Benchmark for Tm2(C2O4)3·6H2O (P-1)

Volume. Calculations give 9.36 Å³/atom with r2SCAN+rVV10. Measurements give 10.06 Å³/atom (295 K, diffraction).